Within r2SCAN+U, lithium cobalt oxide (R-3m, rhombohedral) is found to have a volume per atom of 9.7 Å³/atom. Within rev-vdW-DF2, AlOI (Pmmn, orthorhombic) is found to have a ρ of 4.87 g cm⁻³ and an energy above the convex hull of competing phases of 174 meV atom⁻¹. B2SeS (P63mc) was studied in r2SCAN+rVV10, where its heat of formation equals -0.32 eV/atom. Within r2SCAN meta-GGA, Sc3SbO7 (R-3) is found to have a heat of formation of -3.06 eV/atom. LiSc$_{2}$Al (Fm$\bar{3}$m, cubic) was studied in r2SCAN with the coupling to phonons, where its r2SCAN Sommerfeld coefficient equals 7.39 mJ/(mol K²). Tl$_{2}$ICl (Fm$\bar{3}$m, cubic) was studied in r2SCAN+rVV10 (remark: without LO-TO splitting), where its top zone-centre optical mode equals 100 cm^-1. CsSb$_{3}$O$_{4}$I$_{2}$ (P1, triclinic) (wavelength: 1064) was studied in crystal optics for second-harmonic generation (r2SCAN's bands, shifted to HSE06's gap), where its walk-off angle ρ for the best phase-matched direction at 1064 nm equals 2.6 degrees, its optical birefringence at 1064 nm equals 0.182 and its shortest wavelength generated by phase-matched frequency doubling equals 445 nm. KNbO$_{2}$F$_{2}$ (P2$_{1}$/m, monoclinic) (gap: HSE06, wavelength: 589, thickness: 500) was studied in an independent-particle absorption spectrum (r2SCAN+rVV10, shifted to HSE06's gap), where its calculated energy of the absorption threshold above the fundamental gap equals 0.24 eV, its spread in the absorption edge across light polarizations equals 0.51 eV, its abs. coeff. (589 nm) equals 0.00 per μm, its theoretical maximum solar cell efficiency for a film 500 nm thick equals 0.0 %, its real refractive index (589 nm) equals 1.73 and its optical birefringence at 589 nm equals 0.206. Na$_{2}$AuBi (Cmcm, orthorhombic) was studied in r2SCAN+rVV10, where its heat of formation equals -0.41 eV/atom. inverse spinel Zn$_{2}$SnO$_{4}$ (Imma, orthorhombic) was studied in r2SCAN meta-GGA, where its VB1–VB2 splitting at the VBM equals 0.31 eV, its closest approach in energy of the next band to the lowest conduction band in the vicinity of the CBM equals 3.32 eV and its smallest separation ΔE$_{min}$ to the next band for near-edge hole states equals 0.23 eV. Within r2SCAN meta-GGA, NaPb2 (P6/mmm) is found to have a net magnetization of 0.00 Bohr magnetons per atom. GeSiHI (P3m1, trigonal) was studied in r2SCAN with independent particles and r2SCAN's gap, where absorption reaches 1 per μm, where its absorption onset (α = 1 μm⁻¹) equals 1.17 eV. Within a learned potential, quasi-harmonic to first order, on a structure that the potential relaxed and DFT didn't, La$_{3}$Ce$_{2}$Ru$_{3}$Al$_{2}$ (I2$_{1}$3, cubic) is found to have an α$_{c}$ (300 K, MLIP) of 7.2 ppm/°C. Within r2SCAN, averaged at 300 K, BaMn2Bi2 (I4/mmm) is found to have an average effective mass of holes of 0.59 mₑ. Within r2SCAN meta-GGA, Ca2HoSbO6 (Pc) is found to have a volume per atom of 12.9 Å³/atom. ZrF$_{3}$ (P4/n, tetragonal) was studied in r2SCAN, of the electrons alone, at long wavelengths, where its refractive index (RI) equals 1.946 and its birefringence magnitude equals 0.608. CsSb$_{3}$Te$_{2}$ (P$\bar{3}$m1, trigonal) was studied in HSE06 hybrid DFT, where its calculated band gap equals 0.57 eV. 1T-SnS$_{2}$ (temperature: 600, carriers: electrons, doping: 20) was studied in AMSET in r2SCAN with spin-orbit coupling, where its Seebeck coefficient at 600 K and an electron concentration of 10²⁰ cm⁻³ (AMSET) equals -248 uV/K. Within HSE06 hybrid DFT, ZnZrS2Cl2 (P-3m1) is found to have a calculated direct gap E$_{g}$^dir of 2.59 eV. Within r2SCAN meta-GGA, Ra$_{2}$Pb(BO$_{3}$)$_{2}$ (C2/m, monoclinic) is found to have a r2SCAN-calculated ε$_{inf}$ of 3.69. Within r2SCAN meta-GGA, AcGaTeO$_{6}$ (P312, trigonal) is found to have a calculated band gap of 3.75 eV. Within HSE06 hybrid DFT, GaGe$_{2}$P (R3m, rhombohedral) is found to have an electronic part of the relative permittivity (ε$_{el}$) of 11.96, a lowest optical phonon frequency at Γ of 73 cm^-1 and a maximum zone-center phonon frequency with LO-TO splitting of 391 cm^-1. Within r2SCAN meta-GGA, SmMn$_{3}$Sb$_{3}$ (Cmcm, orthorhombic) is found to have an electron density-of-states effective mass of 1.41 mₑ, an electron effective mass in the lightest direction of 0.34 mₑ, a largest principal value of the conduction-band effective mass tensor of 3.51 mₑ, a vertical energy gap from the conduction band edge to the next band up of 0.00 eV, a valence-band DOS effective mass of 1.58 mₑ and a smallest principal effective mass of holes of 0.31 mₑ. AgIO$_{3}$ (Pbca, orthorhombic) was studied in r2SCAN+D4, where its lowest optical phonon frequency at Γ equals 22 cm^-1, its maximum zone-center phonon frequency with LO-TO splitting equals 777 cm^-1 and its lowest principal static relative permittivity equals 10.15. Within DFT (PBEsol), CaPtGe (P6$_{3}$/mmc, hexagonal) is found to have a heat of formation of -0.85 eV/atom. Within r2SCAN+rVV10, Y$_{2}$CI$_{2}$ (P$\bar{3}$m1, trigonal) is found to have a calculated band gap of 0.76 eV. Within r2SCAN meta-GGA, Ra$_{2}$PbF$_{6}$ (Fmm2, orthorhombic) is found to have a heat of formation of -3.55 eV/atom. Within r2SCAN meta-GGA, Li2O2 (P-1) is found to have a volume per atom of 8.3 Å³/atom. Experiment gives Li2O2 (P63/mmc) a volume of 8.47 Å³/atom (diffraction). La2LuTl (P4/mmm) was studied in r2SCAN meta-GGA, where its heat of formation equals -0.25 eV/atom. Li$_{3}$BN$_{2}$ (P4$_{2}$/mnm, tetragonal) was studied in HSE06 hybrid DFT, where its ε$_{s}$ equals 16.5. Within r2SCAN meta-GGA, NaGa2Al2 (I4/mmm) is found to have a ρ$_{el}$-ph (T = 300 K, lowest-resistivity direction) of 6.65 μΩ-cm, a resistivity anisotropy ρ$_{max}$/ρ$_{min}$ of 4.06, a phonon-limited resistivity at 77 K from the Ziman formula (r2SCAN) of 1.15 μΩ-cm, a temperature coefficient of resistivity (TCR) due to electron-phonon scattering at 300 K, calculated with r2SCAN of 0.38 % per K, a Drude momentum relaxation time at T = 300 K calculated with r²SCAN of 20.3 fs and a Drude plasma frequency calculated with r2SCAN of 5.21 eV. double perovskite Sr$_{2}$CrSbO$_{6}$ (C2/m, monoclinic) was studied in r2SCAN+U, where its maximum magnetic moment on an individual atom equals 2.43 μ_B, its volume magnetization μ$_{0M}$ equals 0.00 T and its energy change from FM to the most stable non-FM ordering equals -1 meV per magnetic atom. As measured, Sr2CrSbO6 (P-1) has an ordered moment of 2.368 μB (for Cr, 2 K, neutron powder diffraction).